Formula & Space group & System & measured & Theory & Remark & Ionization energy [eV] \\
\hline
(110) antifluorite dilithium oxide surface & - & 14.7-Å-thick slab & - & HSE06@PBE & - & 6.16 \\
orthorhombic germanium(II) selenide & - & 2D slab, 2-layer & GeSe (orthorhombic (GeS-type, Pnma)): ionisation energy 5.47 eV (photoemission) & rev-vdW-DF2 & - & 4.70 \\
(010) monoclinic ordered Sn₀.₂Ge₀.₈Se₀.₄Te₀.₆ surface & Cm & 6.2-Å-thick slab & - & PBE & - & 4.64 \\
(100) α-cristobalite germanium(IV) oxide surface & P4₁2₁2 & 5.0-Å-thick slab & - & PBEsol & - & 8.43 \\
Ge (germanium) & - & (111) face, H-terminated 19.5 Å slab & - & PBE+D3 & - & 4.32 \\
Hg5Se2Te3 & C2 & (100) surface, 10.3 Å film & - & revPBE & doubtful: the cells may differ in a second way, such as a distortion that only some of them made, so their differences needn't come from the stated change & 5.27 \\
(112̄0) rhombohedral ordered Si₀.₅Ge₀.₅ surface & R3̄m & H-terminated 7.9 Å slab & - & HSE06 & - & 5.04 \\
(112̄0) rhombohedral ordered Cd₀.₅Zn₀.₅S surface & R3m & 7.9-Å-thick slab & - & PBEsol & - & 6.04 \\
In3Al2GaP3As3 & Cm & (010) surface, 12.3 Å film & - & revPBE & - & 5.06 \\
(101̄0) trigonal Li₃LaBi₂ surface & P3̄m1 & 16.2-Å-thick slab & - & r²SCAN & - & 3.85 \\
rhombohedral BiSbSeTe₂ & R3m & 2D slab, 2-layer & - & LDA & doubtful & 4.88 \\
Pb2SeTe & P-1 & (001) surface, 14.5 Å film & - & r²SCAN & - & 4.24 \\
(112̄0) rhombohedral ordered Mg₀.₅Cd₀.₅S surface & R3̄m & 11.4-Å-thick slab & - & PBE & - & 5.19 \\
wurtzite GaN & P63mc & (10-10) surface, 11.0 Å film & GaN (P63mc): ionisation energy 7.5 eV (p-type; sum of electron affinity and band gap) & revPBE+D3(BJ) & - & 5.57 \\
β-Ga2Se3 & Cc & (010) surface, 11.7 Å film & - & PBE & - & 5.28 \\
WSTe & - & 2D slab & - & PBEsol & doubtful & 5.69 \\
monoclinic ordered Mg₀.₅Zn₀.₅Br₂ & C2/m & 2D slab, 2-layer & - & HSE06@PBE & - & 7.95 \\
(010) monoclinic YSc₂AlN₄ surface & Cm & 6.3-Å-thick slab & - & revPBE & - & 3.25 \\
(112̄0) rhombohedral ordered In₀.₅Ga₀.₅Te surface & R3̄m & 4.2-Å-thick slab & - & PBEsol & - & 5.19 \\
(112̄0) 2H-copper(I) gallium oxide surface & P6₃/mmc & 5.9-Å-thick slab & - & PBE+D3(BJ) & - & 4.79 \\
Ba2AgSb & Fm-3m & (110) surface, 14.8 Å film & - & PBE+D3(BJ) & - & 2.36 \\
rhombohedral Bi₂Te₃ (dibismuth tritelluride) & R3̄m & 2D slab, 1 layer thick & Bi2Te3 (R-3m): ionisation energy 5.3 eV (photoemission threshold) & PBEsol+D3(BJ) & - & 5.33 \\
(010) orthorhombic Ga₂AlAs₃ surface & Imm2 & 6.0-Å-thick slab & - & LDA & - & 5.33 \\
Ga₆Se₃Te₂S & - & 2D slab & - & PBEsol & doubtful & 5.82 \\
(110) chalcopyrite silver gallium disulfide surface & - & 7.9-Å-thick slab & - & HSE06@PBE & - & 6.74 \\
monoclinic BiSbS₃ & C2/m & 2D slab, 2-layer & - & LDA & - & 5.95 \\
(101̄0) wurtzite cadmium monosulfide surface & P6₃mc & 14.3-Å-thick slab & CdS (P63mc): ionisation energy 7.21 eV & LDA & - & 6.16 \\
(0001) ilmenite-type zinc metatitanate surface & - & 13.8-Å-thick slab & - & PBEsol & - & 6.43 \\
(010) orthorhombic ordered Sn₀.₅Si₀.₅O₂ surface & Cmmm & 9.7-Å-thick slab & - & PBE0@PBE & - & 8.69 \\
trigonal ordered InSe₀.₅S₀.₅ & P3m1 & 2D slab, 1 layer thick & - & PBE+D3(BJ) & doubtful & 6.29 \\
ZrO2 & P42/nmc & (100) surface, 16.3 Å film & - & LDA & - & 6.05 \\
(112̄0) rhombohedral TlNaF₂ surface & R3̄m & 7.0-Å-thick slab & - & LDA & - & 5.06 \\